Calculated properties

In experiments on unstrained Si3N4 (Fd-3m), the band gap is 5.05 eV. willemite-II Si₃N₄ (+1.2% uniaxial strain along [111]) was studied in HSE06@PBE, where its theoretical direct band gap equals 5.576 eV. A two-dimensional structure of InAlO₃ was studied in PBE, where its lowest zone-center optical phonon frequency (negative if imaginary) equals -25.40 cm^-1. trigonal In₄AlGaSb₆ (space group P3m1) (-2.4% biaxial strain in the (0001) plane, other dimensions held) was studied in PBE, where its mean in-plane stress σ∥ (positive = tensile) equals -2.597 GPa. In experiments on ZnTiO3 (R-3), the band gap is 3.1 eV. rhombohedral ZnTiO₃ (space group R-3c) was studied in PBEsol, where its theoretical Eg equals 2.41 eV. Within Stillinger-Weber (force field), Cd2SSe (space group P3m1) is found to have a GH of 35.97 GPa, an E_VRH of 89.22 GPa, a single-crystal elastic constant C11 of 107.1 GPa, a single-crystal elastic constant C12 of 34.42 GPa, a single-crystal elastic constant C13 of 30.06 GPa and a single-crystal elastic constant C33 of 111.5 GPa. Within PBE, NbVCSi (space group P4/mmm) (on the lattice of NbTaCSi) is found to have a nearest-neighbor distance averaged over all atoms of 2.408 angstrom and a mean distance d_avg of the 6 nearest atoms from the V site of 2.422 angstrom. trigonal ZrSi₃C₄ (space group P3m1) was studied in MACE-MPA-0 (machine-learned potential) (remark: without LO-TO splitting), where its highest-frequency Γ mode without LO–TO splitting equals 779 cm^-1. cubic Ni₈CN (space group Fm-3m) was studied in PBE, where its density of states within about 0.2 eV of the Fermi energy equals 1.586 states/eV per atom, its spin polarisation near the Fermi level equals -45.23 % and its maximum local spin moment equals 0.689 μ_B. Within SevenNet-l3i5 (machine-learned potential), PtP2 (space group C2/c) is found to have a lowest zone-center optical phonon frequency (negative if imaginary) of 83.60 cm^-1. Fe2RhAl (space group P4/mmm) was studied in PBEsol, where its net magnetization equals 1.11 Bohr magnetons per atom. Co2AgCu (space group P2/m) (+1.5% biaxial strain in the (001) plane) was studied in PBEsol, where its a-axis lattice constant equals 4.453 angstrom, its unit-cell edge length b equals 2.630 angstrom, its c-axis lattice parameter equals 4.520 angstrom, its ρ equals 9.565 g/cm3, its nearest-neighbor distance averaged over all atoms equals 2.586 angstrom and its shortest Cu–neighbor distance in the first coordination shell equals 2.586 angstrom. In the lab, ZrRu2 (P63/mmc) at ambient pressure shows a volume of 16.23 Å³/atom (diffraction). MgZn2-type ZrRu₂ (at 4.5 GPa) was studied in PBE, where its atomic volume equals 16.3 Å3/atom.